DFT results

At the r²SCAN level, Ti3NbGa2C2 in P3m1, no. 156 shows an average volume per atom of 13.8 Å³/atom.

At the r²SCAN level, Nb6Mo5Ga in Immm, no. 71 shows an average volume per atom of 16.7 Å³/atom.

At the r2SCAN+rVV10 level, CsK2InBr4 in P2/m, no. 10 shows an average volume per atom of 38.0 Å³/atom.

At the r²SCAN level, Ti3InN in Cmmm, no. 65 shows an average volume per atom of 15.3 Å³/atom.

At the r²SCAN level, PaNH2 in Pmmn, no. 59 shows an average volume per atom of 10.2 Å³/atom.

At the r²SCAN level, Ta5W4 in I4/mmm, no. 139 shows an average volume per atom of 16.9 Å³/atom.

According to r²SCAN, CaPdCuSi2 in I-4m2, no. 119 has an average volume per atom of 16.8 Å³/atom.

According to r2SCAN+rVV10, Ba2SeS in I4_1/amd, no. 141 has an average volume per atom of 34.4 Å³/atom.

In experiments on C5H9LuN2O8 (C2221), the volume is 10.09 Å³/atom (293 K, diffraction). According to r2SCAN+rVV10, C5H9LuN2O8 in C222_1, no. 20 has an average volume per atom of 9.9 Å³/atom.

According to r²SCAN, V2CS in R-3m, no. 166 has an average volume per atom of 11.6 Å³/atom.

At the r2SCAN+rVV10 level, Ag2Cl6F in C2/c, no. 15 shows an average volume per atom of 24.8 Å³/atom.

At the r²SCAN level, La6MgCo2 in Immm shows an average volume per atom of 29.4 Å³/atom.

According to r2SCAN+rVV10, CsAu2As in Cmcm, no. 63 has an average volume per atom of 32.0 Å³/atom.

According to r²SCAN, Mg5Pt6Au in Immm, no. 71 has an average volume per atom of 15.6 Å³/atom.

According to r²SCAN, Zr3V3C in Fd-3m has an average volume per atom of 16.6 Å³/atom.

According to r²SCAN, CaAgSi2 in Cmcm has an average volume per atom of 19.6 Å³/atom.

At the r²SCAN level, Nb4W4Mo3 in C2/m, no. 12 shows an average volume per atom of 16.5 Å³/atom.

At the r²SCAN level, K4Mg3F10 in I4/mmm, no. 139 shows an average volume per atom of 13.5 Å³/atom.

According to r²SCAN, Eu2(SO4)3 in R-3c, no. 167 has an average volume per atom of 18.1 Å³/atom.

At the r²SCAN level, Y3PdZn3Ge2 in P-62m, no. 189 shows an average volume per atom of 19.6 Å³/atom.

At the r²SCAN level, KNa2IrO4 in I-4, no. 82 shows an average volume per atom of 14.9 Å³/atom.

At the r²SCAN level, CaHfAu4 in P4/mmm, no. 123 shows an average volume per atom of 19.5 Å³/atom.

At the r²SCAN level, Sr5Ge2Si in I4/mcm, no. 140 shows an average volume per atom of 32.7 Å³/atom.

According to r²SCAN, LiNd3SiS7 in P63 has an average volume per atom of 21.5 Å³/atom.

According to r²SCAN, YFe2Co9 in P4/mbm, no. 127 has an average volume per atom of 12.5 Å³/atom.

According to r²SCAN, Y11Fe4In9 in Cmmm, no. 65 has an average volume per atom of 24.2 Å³/atom.

When Rb3Ti3Te11 (P21/c) is measured, the volume is 34.52 Å³/atom (153 K, diffraction). At the r2SCAN+rVV10 level, Rb3Ti3Te11 in P21/c shows an average volume per atom of 34.9 Å³/atom.

According to r²SCAN, CrAl2 in Pnma, no. 62 has an average volume per atom of 14.8 Å³/atom.

According to r²SCAN, GaNb2S4 in Imm2, no. 44 has an average volume per atom of 20.8 Å³/atom.

According to r²SCAN, K2AsHF6 in P1, no. 1 has an average volume per atom of 17.2 Å³/atom.

According to r²SCAN, Pd2AlBi in P4/mmm, no. 123 has an average volume per atom of 17.9 Å³/atom.

At the r²SCAN level, Ca2Rh2GaSn3 in Cm, no. 8 shows an average volume per atom of 21.4 Å³/atom.